Computed values

Measurements on AlGa3N4 (alloy, P63mc) find a band gap of 3.95 eV (film, 106 nm, 300 K, spectroscopic ellipsometry). We ran HSE06@PBE on aluminum gallium nitride (AlGa₃N₄) (P3m1) (-2.25% [112̄0] uniaxial strain) and found that its calculated E_gap is 3.59 eV.